Simulation summary

With PBEsol+D3(BJ), we obtain for PbSnBe2PAs3 [P1, triclinic] (remark: doubtful: the gap is so narrow that the bands may be crossed or inverted) a theoretical band gap E_g of 0.04 eV.
With HSE06, we obtain for Cu3Zn2Ge [R-3m, rhombohedral] a theoretical band gap E_g of 0.00 eV.
Calculations on Sn2GeSi [R3m] with TASK yield a theoretical band gap E_g of 0.48 eV.
With optB88-vdW, we obtain for TiHfSe2Te2 [P-3m1, trigonal] a theoretical band gap E_g of 0.00 eV.
Calculations on TlFrI2 [R-3m, rhombohedral] with mBEEF yield a theoretical band gap E_g of 3.59 eV.
Calculations on orthorhombic barium disilicide (uniaxial [001] strain of +1%) with AM05 yield a theoretical band gap E_g of 0.81 eV. In experiments on unstrained BaSi2 (orthorhombic BaSi2 type, Pnma), the band gap is 1.3 eV (300 K, indirect).
With PBE0, we obtain for nickel gallium sulfide (NiGa2S4) [C2/m, monoclinic] (uniaxial [010] strain of -4.5%) a theoretical band gap E_g of 2.42 eV. When unstrained NiGa2S4 (trigonal layered, P-3m1) is measured, the optical gap is 1.5 eV (single crystal, reflectance with Kramers-Kronig analysis).
With HSE06, we obtain for GaBaPO [P3m1, trigonal] a theoretical band gap E_g of 2.43 eV.
With evGW0@PBEsol, we obtain for Sr5BaO6 [P-62m, hexagonal] a theoretical band gap E_g of 4.58 eV.
Calculations on SnCuInS3 [P21/m, monoclinic] with HSE06 yield a theoretical band gap E_g of 1.54 eV.
With HSEsol, we obtain for AuPtCuMn [Pmmm, orthorhombic] a theoretical band gap E_g of 0.00 eV.
Calculations on indium tantalate (InTaO4) [Cmmm, orthorhombic] with PBEsol0 yield a theoretical band gap E_g of 4.76 eV.